With PET-OMat-S (machine-learned potential), we obtain for CrPt12Zn3 (P4/mmm, No. 123) (remark: without LO-TO splitting) a highest phonon wavenumber at q = 0 (without LO–TO splitting) of 209 1/cm. With PET-OMat-S (machine-learned potential), we obtain for Hg3GeS2Se2 (Cmmm, No. 65) (remark: without LO-TO splitting) a highest phonon wavenumber at q = 0 (without LO–TO splitting) of 179 1/cm. Calculations on MnFeCoPd (I-4m2, No. 119) with DFT-PBEsol (remark: not the ground state; without LO-TO splitting) yield a highest phonon wavenumber at q = 0 (without LO–TO splitting) of 284 1/cm. With PET-OMAD-S (machine-learned potential), we obtain for Mg3TiRh4 (P4/mmm, No. 123) (remark: without LO-TO splitting) a highest phonon wavenumber at q = 0 (without LO–TO splitting) of 347 1/cm. With DFT-r2SCAN, we obtain for CmSi2 (I41/amd) (remark: without LO-TO splitting) a highest phonon wavenumber at q = 0 (without LO–TO splitting) of 438 1/cm. Calculations on HfSn2GeO8 (Cmmm, No. 65) with MACE-MPA-0 (machine-learned potential) (remark: without LO-TO splitting) yield a highest phonon wavenumber at q = 0 (without LO–TO splitting) of 747 1/cm. With PET-OMat-S (machine-learned potential), we obtain for Fe2PtMn3Ni2 (R3m, No. 160) (remark: without LO-TO splitting) a highest phonon wavenumber at q = 0 (without LO–TO splitting) of 268 1/cm. With rVV10, we obtain for C4F12O5Sb2 (C2/c, No. 15) (1 GPa) (remark: without LO-TO splitting) a highest phonon wavenumber at q = 0 (without LO–TO splitting) of 1577 1/cm. With DFT-r2SCAN, we obtain for plutonium monosilicide (Pm-3m, No. 221) (remark: doubtful; without LO-TO splitting) a highest phonon wavenumber at q = 0 (without LO–TO splitting) of 199 1/cm. Calculations on B4P3As (I-42m) with PET-OMat-S (machine-learned potential) (remark: without LO-TO splitting) yield a highest phonon wavenumber at q = 0 (without LO–TO splitting) of 783 1/cm. Calculations on Cd4HgSTe4 (Cm, No. 8) with Stillinger-Weber (force field) (remark: without LO-TO splitting) yield a highest phonon wavenumber at q = 0 (without LO–TO splitting) of 341 1/cm. As measured, BiSeI (Pnma) has a highest zone-centre phonon of 181 cm⁻¹ (film, Raman). Calculations on bismuth selenoiodide (P21/m, No. 11) with DFT (LDA) (remark: doubtful: it relaxed to a cell whose proportions differ from the given one's by over 8%; without LO-TO splitting) yield a highest phonon wavenumber at q = 0 (without LO–TO splitting) of 178 1/cm. With PET-MAD-S 1.6+D3(BJ) (machine-learned potential), we obtain for C20H12As4S4 (C2/c, No. 15) (remark: without LO-TO splitting) a highest phonon wavenumber at q = 0 (without LO–TO splitting) of 3214 1/cm. With PET-MAD-S 1.6 (machine-learned potential), we obtain for In2Ga3P2Sb3 (R3m) (remark: without LO-TO splitting) a highest phonon wavenumber at q = 0 (without LO–TO splitting) of 344 1/cm. With rVV10, we obtain for C32H34N2O2Te2 (P-1, No. 2) (remark: without LO-TO splitting) a highest phonon wavenumber at q = 0 (without LO–TO splitting) of 3127 1/cm. With PET-OMAD-S (machine-learned potential), we obtain for Zr3GeP (Cmcm, No. 63) (remark: without LO-TO splitting) a highest phonon wavenumber at q = 0 (without LO–TO splitting) of 473 1/cm. With SevenNet-l3i5 (machine-learned potential), we obtain for Ru3Sn4 (R-3m) (remark: without LO-TO splitting) a highest phonon wavenumber at q = 0 (without LO–TO splitting) of 150 1/cm. Calculations on Mn4FeIr3 (I4/mmm, No. 139) with DFT-PBEsol (remark: without LO-TO splitting) yield a highest phonon wavenumber at q = 0 (without LO–TO splitting) of 304 1/cm. Calculations on ordered Hf0.8Ti0.2C (R-3m, No. 166) with PET-OMat-S (machine-learned potential) (remark: without LO-TO splitting) yield a highest phonon wavenumber at q = 0 (without LO–TO splitting) of 686 1/cm. Calculations on C12O12Ru4S4 (I-43m) (at 4.5 GPa) with rVV10 (remark: without LO-TO splitting) yield a highest phonon wavenumber at q = 0 (without LO–TO splitting) of 2081 1/cm. Calculations on Ta5WNb6 (Immm) with SevenNet-l3i5 (machine-learned potential) (remark: without LO-TO splitting) yield a highest phonon wavenumber at q = 0 (without LO–TO splitting) of 198 1/cm. Calculations on C6H4N2Se (P21/c, No. 14) (1.5 GPa) with r2SCAN+D3(BJ) (remark: without LO-TO splitting) yield a highest phonon wavenumber at q = 0 (without LO–TO splitting) of 3220 1/cm. Calculations on Hf6HgBi2 (P-62m) with DFT-PBEsol (remark: without LO-TO splitting) yield a highest phonon wavenumber at q = 0 (without LO–TO splitting) of 175 1/cm. Calculations on Li2RhGa (F-43m, No. 216) ((001) in-plane biaxial strain of +2.4%, no out-of-plane cell relaxation) with DFT-PBEsol (remark: without LO-TO splitting) yield a highest phonon wavenumber at q = 0 (without LO–TO splitting) of 419 1/cm.